First-principles data

Q: What does r²SCAN give for TaV$_3$In$_2$C$_2$ (P3m1, No. 156)?
A: The mass density is 8.796 g/cc, the ⟨d$_{NN}$⟩ is 2.270 Å, the a-axis length is 3.055 Å, the lattice parameter c is 13.72 Å and the average distance from the Ta site to its 3 nearest neighbors is 2.171 Å.

Q: What does r²SCAN give for Ga$_3$Al$_3$As$_4$Sb$_2$ (Cm, No. 8)?
A: The mass density is 4.634 g/cc, the ⟨d$_{NN}$⟩ is 2.490 Å, the a-axis length is 15.33 Å, the b is 4.118 Å, the lattice parameter c is 9.841 Å and the ∠(a, c) of the conventional cell is 106.0 deg.

Task: estimate the HSE result for CsSbS$_2$ (R$\bar{3}$m, No. 166).
Answer: mass density 4.558 g/cc, ⟨d$_{NN}$⟩ 2.955 Å, a-axis length 4.085 Å, lattice parameter c 24.11 Å and average distance from the Sb site to its 6 nearest neighbors 2.786 Å

Task: estimate the r²SCAN result for Ag$_3$AuAl$_4$ (P4/mmm, No. 123).
Answer: mass density 7.949 g/cc, ⟨d$_{NN}$⟩ 2.776 Å, a-axis length 3.390 Å, lattice parameter c 11.43 Å and average distance from the Ag site to its 8 nearest neighbors 2.797 Å

Task: estimate the r2SCAN+rVV10 result for LuSnSbTe$_4$ (R3m, No. 160).
Answer: mass density 6.799 g/cc, ⟨d$_{NN}$⟩ 3.015 Å, a-axis length 4.320 Å, lattice parameter c 41.97 Å and average distance from the Lu site to its 6 nearest neighbors 3.033 Å

Task: estimate the r²SCAN result for Pt$_2$CuGa (Pmmm, No. 47).
Answer: mass density 15.58 g/cc, ⟨d$_{NN}$⟩ 2.653 Å, a-axis length 2.837 Å, b 3.492 Å, lattice parameter c 5.631 Å and average distance from the Ga site to its 12 nearest neighbors 2.711 Å

Q: What does HSE give for Ti$_2$Hf$_5$C$_7$ (R3m, No. 160)?
A: The mass density is 8.505 g/cc, the ⟨d$_{NN}$⟩ is 2.099 Å, the a-axis length is 3.555 Å, the lattice parameter c is 57.38 Å and the average distance from the Hf site to its 4 nearest neighbors is 2.166 Å.

Task: estimate the r²SCAN result for PdAg$_2$Sn$_4$ (R$\bar{3}$m, No. 166).
Answer: mass density 8.140 g/cc, ⟨d$_{NN}$⟩ 2.782 Å, a-axis length 4.391 Å, lattice parameter c 29.21 Å and average distance from the Ag site to its 8 nearest neighbors 2.908 Å

Q: What does r²SCAN give for Ra3Sr2CaSe3Te3 (Cm)?
A: The mass density is 5.520 g/cc, the ⟨d$_{NN}$⟩ is 3.246 Å, the a-axis length is 8.206 Å, the b is 14.21 Å, the lattice parameter c is 8.273 Å and the ∠(a, c) of the conventional cell is 109.3 deg.

Task: estimate the r²SCAN result for ordered Hf$_{0.5}$Zr$_{0.5}$GeO$_4$ (Cmmm, No. 65).
Answer: mass density 6.810 g/cc, ⟨d$_{NN}$⟩ 1.933 Å, a-axis length 6.510 Å, b 6.658 Å, lattice parameter c 6.109 Å and average distance from the Zr site to its 6 nearest neighbors 2.080 Å

Q: What does r²SCAN give for SnPtS$_4$ (P2/m, No. 10)?
A: The mass density is 6.042 g/cc, the ⟨d$_{NN}$⟩ is 2.422 Å, the a-axis length is 5.444 Å, the b is 3.744 Å, the lattice parameter c is 5.962 Å and the ∠(a, c) of the conventional cell is 90.74 deg.

Task: estimate the GGA-PBEsol result for Cd$_6$STe$_5$ (C2/m, No. 12).
Answer: mass density 7.230 g/cc, ⟨d$_{NN}$⟩ 2.880 Å, a-axis length 21.73 Å, b 4.133 Å, lattice parameter c 7.275 Å and ∠(a, c) of the conventional cell 109.1 deg

Q: What does GGA-PBEsol give for Pb2HfZrO6 (R3)?
A: The mass density is 7.864 g/cc, the ⟨d$_{NN}$⟩ is 2.123 Å, the a-axis length is 5.533 Å, the mean separation ⟨d⟩ between hafnium and its 6 closest neighbors is 2.084 Å and the mean separation ⟨d⟩ between zirconium and its 6 closest neighbors is 2.098 Å.

Task: estimate the r²SCAN result for ordered Al$_{0.5}$In$_{0.5}$N (P$\bar{4}$m2, No. 115).
Answer: mass density 5.514 g/cc, ⟨d$_{NN}$⟩ 1.975 Å, mean separation ⟨d⟩ between aluminum and its 4 closest neighbors 1.920 Å and mean separation ⟨d⟩ between indium and its 4 closest neighbors 2.143 Å

Q: What does HSE give for Ca$_2$PdO$_4$ (Cmmm, No. 65)?
A: The mass density is 4.164 g/cc, the ⟨d$_{NN}$⟩ is 2.121 Å, the a-axis length is 6.816 Å, the b is 9.199 Å, the lattice parameter c is 3.187 Å and the average distance from the Ca site to its 6 nearest neighbors is 2.346 Å.

Task: estimate the GGA-PBEsol result for YInCO (R$\bar{3}$m, No. 166).
Answer: mass density 6.269 g/cc, ⟨d$_{NN}$⟩ 2.243 Å, a-axis length 3.585 Å, lattice parameter c 33.08 Å and average distance from the In site to its first coordination shell 2.150 Å

Q: What does GGA-PBEsol give for Lu4O (Pm-3m)?
A: The mass density is 11.30 g/cc, the ⟨d$_{NN}$⟩ is 2.556 Å, the a-axis length is 4.721 Å and the average distance from the Lu site to its first coordination shell is 3.012 Å.

Task: estimate the r²SCAN result for AuPN$_2$ (I$\bar{4}$2d, No. 122).
Answer: mass density 9.524 g/cc, ⟨d$_{NN}$⟩ 1.833 Å, a-axis length 4.844 Å, lattice parameter c 7.609 Å and average distance from the Au site to its 4 nearest neighbors 2.411 Å

Task: estimate the r²SCAN result for LaRuCoAs$_2$ (I$\bar{4}$m2, No. 119).
Answer: mass density 8.085 g/cc, ⟨d$_{NN}$⟩ 2.545 Å, a-axis length 3.967 Å, lattice parameter c 11.71 Å and average distance from the La site to its 16 nearest neighbors 3.391 Å

Task: estimate the r²SCAN result for VMnF$_6$ (R$\bar{3}$, No. 148) (remark: not the ground state).
Answer: mass density 3.476 g/cc, ⟨d$_{NN}$⟩ 1.879 Å, a-axis length 5.145 Å, lattice parameter c 13.74 Å and average distance from the Mn site to its 6 nearest neighbors 2.083 Å

Q: What does r²SCAN give for Ti$_5$NbC$_3$ (P31m, No. 157)?
A: The mass density is 5.093 g/cc, the ⟨d$_{NN}$⟩ is 2.121 Å, the a-axis length is 5.308 Å, the lattice parameter c is 4.921 Å, the mean separation ⟨d⟩ between niobium and its 3 closest neighbors is 2.177 Å and the mean separation ⟨d⟩ between titanium and its 3 closest neighbors is 2.119 Å.

Q: What does r²SCAN give for CdBiO2Cl (P21/m)?
A: The mass density is 6.791 g/cc, the ⟨d$_{NN}$⟩ is 2.247 Å, the a-axis length is 6.123 Å, the b is 4.153 Å, the lattice parameter c is 7.612 Å and the ∠(a, c) of the conventional cell is 100.8 deg.
Experiment gives it a = 7.588, b = 4.14, c = 6.059 Å (293 K, powder X-ray diffraction, on the paper's own axes).

Task: estimate the r²SCAN result for Cd$_3$Pt$_4$Li (I4/mmm, No. 139).
Answer: mass density 14.37 g/cc, ⟨d$_{NN}$⟩ 2.797 Å, a-axis length 4.113 Å, lattice parameter c 15.37 Å and average distance from the Li site to its 12 nearest neighbors 2.825 Å

Task: estimate the r²SCAN result for Cs2Ag2TiSe4 (C222).
Answer: mass density 5.006 g/cc, ⟨d$_{NN}$⟩ 2.750 Å, a-axis length 6.273 Å, b 14.33 Å, lattice parameter c 6.239 Å and average distance from the Cs site to its 18 nearest neighbors 4.079 Å

Task: estimate the HSE result for Li$_2$NaAuO (P4/mmm, No. 123).
Answer: mass density 5.634 g/cc, ⟨d$_{NN}$⟩ 2.222 Å, a-axis length 3.980 Å, lattice parameter c 4.649 Å and average distance from the Li site to its 2 nearest neighbors 1.990 Å

Task: estimate the r²SCAN result for Y$_3$Ag$_2$ (Cmmm, No. 65).
Answer: mass density 5.992 g/cc, ⟨d$_{NN}$⟩ 2.930 Å, a-axis length 4.889 Å, b 14.54 Å, lattice parameter c 3.761 Å and average distance from the Ag site to its 9 nearest neighbors 3.058 Å

Q: What does HSE give for Mg$_3$Zn$_4$Se$_7$ (R3, No. 146)?
A: The mass density is 4.293 g/cc, the ⟨d$_{NN}$⟩ is 2.492 Å, the a-axis length is 10.87 Å, the lattice parameter c is 10.07 Å and the average distance from the Mg site to its 4 nearest neighbors is 2.567 Å.

Q: What does r²SCAN give for ordered In$_{0.6}$Ga$_{0.4}$As$_{0.4}$P$_{0.6}$ (R3m, No. 160)?
A: The mass density is 4.911 g/cc, the ⟨d$_{NN}$⟩ is 2.476 Å, the a-axis length is 4.102 Å, the lattice parameter c is 50.58 Å and the average distance from the P site to its 4 nearest neighbors is 2.491 Å.

Q: What does HSE give for ZnGa2SiAs2P2 (Fmm2)?
A: The mass density is 4.400 g/cc, the ⟨d$_{NN}$⟩ is 2.336 Å, the a-axis length is 7.835 Å, the b is 7.844 Å, the lattice parameter c is 10.92 Å and the mean separation ⟨d⟩ between arsenic and its 4 closest neighbors is 2.420 Å.

Q: What does HSE give for KAgZn$_3$S$_4$ (Cm, No. 8)?
A: The mass density is 3.951 g/cc, the ⟨d$_{NN}$⟩ is 2.436 Å, the a-axis length is 13.96 Å, the b is 3.902 Å, the lattice parameter c is 10.07 Å and the ∠(a, c) of the conventional cell is 133.7 deg.

Q: What does GGA-PBEsol give for D022 MoNi$_3$?
A: The mass density is 9.868 g/cc, the ⟨d$_{NN}$⟩ is 2.500 Å, the a-axis length is 3.536 Å, the lattice parameter c is 7.324 Å and the average distance from the Ni site to its 12 nearest neighbors is 2.530 Å.

Task: estimate the r²SCAN result for Rb2Be2BrCl5 (Cm).
Answer: mass density 2.639 g/cc, ⟨d$_{NN}$⟩ 2.290 Å, a-axis length 13.77 Å, b 6.921 Å, lattice parameter c 5.893 Å and ∠(a, c) of the conventional cell 91.10 deg